Compound	Space group	Method	Remark	Result	measured
SrPtBi2	Cmmm	OFR2	-	V/N 29.1 Å³/atom	-
PtTeO4	I-4	SCAN	-	me* 0.63 m_0	-
InTi2C	R3m	r2SCAN	without LO-TO splitting	highest-frequency Γ mode without LO–TO splitting 633 cm⁻¹	-
BaScCuTe3	Cmcm	PET-MAD-S 1.6 (machine-learned potential)	-	Hill shear modulus 22.92 GPa; polycrystalline Young's modulus (Hill) 57.90 GPa; Poisson's ratio νH in the Hill approximation 0.263; aggregate compressional wave velocity VP 3.475 km/s; S-wave velocity of the polycrystalline material 1.970 km/s; Debye temperature ΘD from the average sound velocity 211.2 K	-
CaCuAl6	P4/mmm	LAK	-	mean density of states in a window of roughly ±0.2 eV centred on EF 0.195 states/eV per atom	-
LuTi2Al2Ga2	Imm2	r2SCAN	-	mean density of states in a window of roughly ±0.4 eV centred on EF 0.768 states/eV per atom; Γ-point frequency of the computational cell's topmost phonon branch 387.8 cm⁻¹; alloy formation enthalpy from the I4/mmm parent compounds LuTi2Ga4 and LuTi2Al4 -1.485 meV atom⁻¹	-
InGa2As2Sb	Cm	MACE-MPA-0 (machine-learned potential)	-	Debye temperature ΘD from the average sound velocity 228.8 K	-
Ba2PCl	R-3m	PBEsol	-	length of lattice vector a 4.598 angstrom; cell length c 22.40 angstrom; crystal density 4.143 g/cm³; avg. NN distance rNN 3.197 angstrom	a = 4.63, c = 22.71 Å (anti-α-NaFeO2 type), density 4.01 g/cm³ (anti-α-NaFeO2 type)
La2Ni	I4/mcm	PBEsol	-	ΔHf -0.15 eV per atom	-
ZrNi2	Fd-3m	MACE-MPA-0 (machine-learned potential)	-	V/N 14.0 Å³/atom	volume 13.78 Å³/atom (diffraction)
CsGaS2-mC16	-	PBEsol	-	theoretical E_gap 3.16 eV	-
ZrTiSi	I4/mmm	mBEEF	-	V/N 17.4 Å³/atom	-